Computed values

Calculations on cubic ordered LiBr₀.₇₅Cl₀.₂₅ (Pm-3m, No. 221) with DFT-PBE yield a mixing enthalpy with respect to Fm-3m LiBr and Fm-3m LiCl of 11.47 meV per atom.
With r²SCAN+D3(BJ), we obtain for a neutral S-site vacancy (V_S) (next to 3 Sn) in trigonal SnPt₃S₂Se₆ (P3m1, No. 156) (supercell of 36 atoms) an average outward relaxation of the first-neighbor shell around the defect of 0.053 Å and a maximum host-atom displacement of 0.661 Å.
Calculations on an orthorhombic ordered Ta₀.₅Nb₀.₅Sb(1 0 0) slab (Imm2, No. 44) (3.7 Å thick) with DFT-PBEsol yield a work function of 4.85 eV.
In experiments on In2Si2O7 (C2/m), the volume is 11.89 Å³/atom (300 K, diffraction). Calculations on pyrochlore indium disilicate with DFT-r2SCAN yield a mean atomic volume of 9.5 Å^3/atom.
With DFT-PBEsol, we obtain for a Zn-for-Ni substitution (Zn_Ni) in tetragonal LaNiSi (I4₁md, No. 109) (-1.5% biaxial strain in the (001) plane (indexed on the ordered cell), 1 in 10) a unit-cell edge length a of 4.079 Å, a c lattice constant of 14.14 Å, a mean dopant–neighbour distance over the 3 closest atoms of 2.431 Å and a relative change in volume per atom of 0.905 %.
Calculations on a sheet of lead(II) iodide with r²SCAN+rVV10 yield an ionization potential (IP) of 6.62 eV.
Calculations on a sheet of ZrSnS4 (P2/m) (2 layers) with MACE-MPA-0+D3(BJ) (machine-learned potential) yield a cleavage energy Ecl of 0.44 J m⁻².
With PET-OMat-S (machine-learned potential), we obtain for a neutral Ta vacancy in TiTaAl2 (Pmmm) (32-atom cell, from the pure elements) a defect formation energy of 1.57 eV.
Calculations on rhombohedral B₂NP (R3m, No. 160) with DFT-PBEsol yield an elastic stiffness constant C44 of 180.9 GPa, a Poisson's ratio νH in the Hill approximation of 0.169, a Vickers hardness (empirical model) of 28.61 GPa, an aggregate compressional wave velocity VP of 12.24 km/s, a vt (polycrystal) of 7.725 km/s and an elastic Debye temperature θD of 1230 K.
Measurements on CrB4 (Immm) find a volume of 7.45 Å³/atom (diffraction). Calculations on orthorhombic chromium tetraboride (Pnnm, No. 58) with DFT-r2SCAN yield a mean atomic volume of 7.3 Å^3/atom.
Calculations on a sheet of 1T-tin disulfide (1-layer-thick film) with PBE+D3(BJ) yield a formation energy per atom of -0.45 eV per atom.
Measurements on WSi2 (hexagonal, P6222) find a band gap of 0.4 eV (film, from temperature dependence of resistivity, resistivity versus temperature). Calculations on a hexagonal tungsten disilicide(0001) slab (P6₂22, No. 180) (6.6 Å thick) with DFT-HSE06 yield a calculated energy gap of 0.00 eV.
With TPSS, we obtain for tetragonal TaTiMo₁₀ (I4/mmm, No. 139) a DOS within ~0.4 eV of EF of 0.576 states/eV per atom.
Calculations on a monoclinic Ga₂Al₂P₃Cl₃(1 0 0) slab (C2, No. 5) (5.1 Å thick) with DFT-PBEsol yield an ionization potential (IP) of 5.30 eV.
With DFT (LDA), we obtain for a sheet of triclinic NbS₂Br₂ (P-1, No. 2) (number of layers: 2) an EA of 4.21 eV.
Calculations on orthorhombic ordered GeS₀.₅Se₀.₅ (Pmc2₁, No. 26) with rev-vdW-DF2 yield a CBM effective mass of 0.24 mₑ.